Calculated properties

When NbNiCuIn in F-43m is calculated with HSEsol, the density of states N(E) averaged over approximately EF ± 0.2 eV is 0.405 states/eV per atom, the Fermi velocity averaged over the Fermi surface is 5.241 10⁵ m/s, the modulus of rigidity (Hill average) is 65.06 GPa, the E_Hill is 174.1 GPa, the C11 is 224.9 GPa and the C12 is 156.3 GPa.
We ran GGA-PBEsol on TiVGe in I4/mmm and found that its density of states N(E) averaged over approximately EF ± 0.2 eV is 0.565 states/eV per atom.
We ran r²SCAN-L on Mo2IrRh in P4/mmm (+1.6% biaxial strain in the (001) plane) and found that its density of states N(E) averaged over approximately EF ± 0.2 eV is 0.544 states/eV per atom, its Fermi velocity averaged over the Fermi surface is 6.621 10⁵ m/s, its strain energy Es is 10.40 meV per atom and its mean biaxial stress (tension positive) is 7.615 GPa.
We ran HSE on FeGe2 in I4/mcm (at 9 GPa) and found that its density of states N(E) averaged over approximately EF ± 0.2 eV is 0.212 states/eV per atom, its near-EF spin polarization is 46.79 % and its highest spin magnetic moment among all atomic sites is 2.472 μB. Measurements on FeGe2 (I4/mcm) at ambient pressure find an ordered moment of 1.2 μB (for Fe).